Computed values

With PET-OMAD-S (machine-learned potential), we obtain for tetragonal diplatinum silicide (remark: without LO-TO splitting) a top zone-centre optical mode of 320 cm-1. With RPA@r2SCAN, we obtain for PtAg2Au intermetallic (P4/mmm, tetragonal) (remark: doubtful: the cell and its end members may not have kept one structure) an excess enthalpy over a mechanical mixture of Pm-3m PtAg3 and Pm-3m PtAu3 of -32.62 meV/atom. Calculations on the lithium strontium silver arsenide LiSr2AgAs2 (P-6m2, hexagonal) with r2SCAN+D4 yield a calculated electronic band gap of 0.69 eV. With WC, we obtain for the indium aluminum phosphide In3AlP4 (Pm, monoclinic) a calculated electronic band gap of 1.01 eV. In experiments on In3AlP4 (alloy, P63mc), the band gap is 2.05 eV (nanostructure, 300 K, cathodoluminescence). With r²SCAN, we obtain for TiTa3 intermetallic (Immm, orthorhombic) (at 8 GPa) a mean atomic volume of 17.0 Å3/atom. Calculations on the zirconium tantalum aluminum carbide ZrTa2AlC2 (P63/mmc, hexagonal) with GGA-PBEsol (remark: without LO-TO splitting) yield a top zone-centre optical mode of 641 cm-1. Calculations on IrZn6 intermetallic (Fm-3m, cubic) with r²SCAN yield a calculated electronic band gap of 0.00 eV. Calculations on Ta3AuZn2 intermetallic (P4/mmm, tetragonal) with GGA-PBEsol yield a min. optical phonon freq. at Γ (imag. as negative) of 73.44 cm-1. Calculations on the rubidium copper antimonide Rb5CuSb2 (R-3m, rhombohedral) with r²SCAN yield a calculated density of 3.810 g/cc, a mean nearest-neighbour (NN) spacing of 3.253 Å, an a of 6.199 Å, a lattice constant c of 28.85 Å and a Rb-site bond distance averaged over the first neighbor shell of 3.958 Å. Calculations on GeAs2Te4 (R-3m, rhombohedral) with r2SCAN+rVV10 yield a min. optical phonon freq. at Γ (imag. as negative) of -64.92 cm-1. Calculations on the molybdenum germanide MoGe (Pm-3m, cubic) (on the lattice of MoSi) with HSE yield a density of electronic states g(E) within roughly 0.2 eV on either side of the Fermi level of 0.901 states/eV per atom. Calculations on BaSrZrS4 (P21/m) with GGA-PBEsol yield an electron effective mass m* of 0.65 m_e.